Simulation summary

Task: estimate the r²SCAN result for hexagonal sodium tantalum vanadium sulfide Na2TaVS4 [P-62m] (remark: doubtful: two programs disagree under PBEsol).
Answer: extinction coefficient κ (λ = 589 nm) 2.073

Task: estimate the SevenNet-l3i5 (machine-learned potential) result for HgMnSSe [Cm] (remark: without LO-TO splitting).
Answer: highest-frequency Γ mode without LO–TO splitting 261 cm^-1

Q: What does r²SCAN give for rhombohedral B5PAs3Sb [R3m] (ε_biax = -0.5% in the (0001) plane)?
A: The calculated minimum vertical band gap is 1.771 eV.

Q: What does r2SCAN+SOC give for Na2MgBr2Cl2 [I4/mmm] (remark: doubtful)?
A: The hole effective mass mh* harmonically averaged over directions is 1.558 m0.

Q: What does GGA-PBEsol give for hexagonal cadmium sulfide CdS [P6_3mc] (remark: without LO-TO splitting)?
A: The highest-frequency Γ mode without LO–TO splitting is 297 cm^-1.
As measured, CdS (F-43m) has a highest zone-centre phonon of 246 cm⁻¹ (film, 4.1 nm, 100 K, in situ resonant Raman).

Q: What does LDA give for orthorhombic NaHCl2 [Pnnm]?
A: The CBM effective mass is 0.41 m0.

Task: estimate the PET-OMat-S (machine-learned potential) result for tetragonal Cr-Pt-In compound CrPt2In [P4/mmm].
Answer: GH 63.01 GPa, polycrystalline Young's modulus (Hill) 164.8 GPa, highest phonon frequency at q = 0 for the cell used in the calculation 214.1 cm^-1, Poisson's ratio (Voigt–Reuss–Hill average) 0.308, vL (polycrystal) 4.025 km/s and transverse sound velocity vt of the polycrystalline aggregate 2.119 km/s

Task: estimate the PET-OMat-S (machine-learned potential) result for rhombohedral Nb4C3P [R-3m].
Answer: bulk elastic modulus 235 GPa

Q: What does SCAN+rVV10 give for cubic molybdenum fluoride MoF3 [Pm-3m]?
A: The largest local spin magnetic moment μ_spin is 2.586 μ_B.
In experiments on MoF3 (rhombohedral VF3 type, R-3c), the ordered moment is 3 μB (for Mo, approximate, neutron diffraction).

Q: What does r2SCAN+rVV10 give for trigonal Au-Ag-Sn-Bi compound Au3Ag6Sn2Bi [P3m1] (lattice parameters set to Ni3Ag6Sn2Bi values)?
A: The calculated energy gap is 0.00 eV.

Task: estimate the GGA-PBEsol result for tetragonal sodium lutetium oxide NaLuO2 [I4_1/amd].
Answer: cell volume per atom 12.7 Å³/atom

Q: What does PET-OMAD-S+D3(BJ) (machine-learned potential) give for rhombohedral InSbSeTe2 [R3m]?
A: The cell volume per atom is 27.1 Å³/atom.

Q: What does MACE-MPA-0 (machine-learned potential) give for RuNi2Cu3 [Pm]?
A: The cell volume per atom is 12.0 Å³/atom.

Task: estimate the evGW0@r2SCAN result for Mg3BN3 [P4/mmm] (+1% uniaxial strain along [001]).
Answer: calculated minimum vertical band gap 2.318 eV

Task: estimate the r2SCAN+rVV10 result for monoclinic tantalum niobium sulfide TaNbS4 [P2/m].
Answer: calculated energy gap 0.00 eV

Q: What does GGA-PBEsol give for WNb3C2N2 [P3m1]?
A: The C33 is 831.2 GPa, the C44 is 190.2 GPa, the Poisson's ratio (Voigt–Reuss–Hill average) is 0.243, the vL (polycrystal) is 7.838 km/s, the transverse sound velocity vt of the polycrystalline aggregate is 4.566 km/s and the Debye temperature derived from elastic moduli is 683.7 K.